Simulation summary

r²SCAN gives tetragonal Cs4TlI4Cl (space group #79) (uniaxial strain ε = -0.8% along [100]) an average volume per atom of 53.4 Å3/atom. HSE06 gives orthorhombic LaGaO3 (space group #62) a calculated energy band gap of 5.45 eV. When LaGaO3 (Pnma) is measured, the band gap is 4.4 eV (orthorhombic perovskite). PBEsol gives rhombohedral intermetallic BaCuAl2 (space group #166) a product of resistivity and electron mean free path along the c direction of 19.30 10⁻¹⁶ Ω m², a ν (Hill average) of 0.241, a longitudinal sound speed in the polycrystalline material of 4.445 km/s, a S-wave velocity of the polycrystalline material of 2.597 km/s and a θD from elastic constants of 297.8 K. HSE06 predicts that hexagonal intermetallic Ta4Ti3 (space group #191) (remark: without LO-TO splitting) has a top zone-centre optical mode of 385 cm^-1. optPBE-vdW predicts that Hg3Mg2Se5 (space group R3m) (remark: without LO-TO splitting) has a top zone-centre optical mode of 290 cm^-1. PBEsol gives GeC (space group P42/mnm) (remark: without LO-TO splitting) a top zone-centre optical mode of 810 cm^-1. PBEsol predicts that cubic lead iron tungsten oxide (Pb2FeWO6) (space group #225) has an average volume per atom of 12.5 Å3/atom. r²SCAN0 gives monoclinic gallium aluminum telluride (Ga2AlTe3) (space group #12) (uniaxial strain ε = -1.2% along [010]) a calculated lowest direct band-gap energy E_dir of 2.870 eV. WC gives tetragonal PbZn4SSe4 (space group #119) (remark: doubtful) a directionally averaged hole effective mass (harmonic mean) of 0.865 m0. ωB97X gives Ca6Bi3IBr2 (space group C2/m) a calculated lowest direct band-gap energy E_dir of 4.915 eV. r²SCAN predicts that 2H delafossite AgAlO2 ([11-20], [0001] shear strain component = +1.12%) has an average nearest-neighbor distance of 1.965 Å, a d_min(Al–first shell) of 1.916 Å and a maximum distance from Al to its first-shell neighbors of 1.917 Å. r²SCAN+rVV10 predicts that monoclinic nickel aluminum fluoride (NiAlF6) (space group #12) (fixed PtAlF6 cell) (remark: doubtful: two programs disagree under rVV10) has a calculated energy band gap of 1.00 eV. PBEsol predicts that K2Au2ICl3 (space group Cm) has an average distance from Cl to the nearest atom of 2.267 Å and an average distance from I to the nearest atom of 2.513 Å. r²SCAN gives tetragonal hafnium zirconium germanide (HfZrGe) (space group #129) a crystallographic density Dx of 9.517 g/cm^3, an average nearest-neighbor distance of 2.810 Å, a lattice constant a of 3.958 Å, a cell length c of 7.627 Å and a mean Ge-site bond distance (CN = 9) of 2.865 Å. LDA predicts that rhombohedral intermetallic Ca2CuPt3 (space group #166) (remark: doubtful: it includes the strain energy of another functional's geometry) has an E_f of -0.85 eV/atom. MS-B86bl gives tetragonal magnesium cadmium mercury selenide (MgCdHg2Se4) (space group #121) an electron effective mass of 0.06 m0. LDA (VWN) gives 2H-VTe2 (space group P63/mmc) a N(E) within ~0.2 eV of EF of 0.597 states/eV per atom, a spin polarization near EF of -24.24 % and a maximum atom-resolved spin moment of 0.730 Bohr magnetons. PBEsol gives monoclinic intermetallic VPt (space group #11) (fixed VNi cell) a softest optical mode frequency at q = 0 (negative if unstable) of 124.2 cm^-1. r²SCAN predicts that KErPo2 (space group P63/mmc) has a total magnetic moment per atom of 0.70 Bohr magnetons per atom. r²SCAN gives orthorhombic Sc2Se2Te (space group #71) an average volume per atom of 27.1 Å3/atom. rVV10 gives trigonal HfSnSSe3 (space group #156) (under an applied pressure of 1.5 GPa) a calculated lowest direct band-gap energy E_dir of 0.869 eV. PBEsol predicts that tetragonal manganese oxide (MnO) (space group #131) (remark: not the ground state; without LO-TO splitting) has a top zone-centre optical mode of 629 cm^-1. Measurements on MnO (rhombohedrally distorted rock salt, type-II antiferromagnetic, Fm-3m) find a highest zone-centre phonon of 293.6 cm⁻¹ (single crystal, 4.3 K, inelastic neutron scattering). HSE06+D3(BJ) gives trigonal ZrPt2SSe5 (space group #156) (uniaxial strain ε = +1.5% along [0001]) a N(E) within ~0.2 eV of EF of 0.092 states/eV per atom, a total energy per atom referenced to zero strain of 0.656 meV/atom and a tension-positive uniaxial stress of 0.690 GPa. r²SCAN+SOC predicts that ZrNb3C4 (space group Pm-3m) has a N(E) within ~0.2 eV of EF of 0.315 states/eV per atom.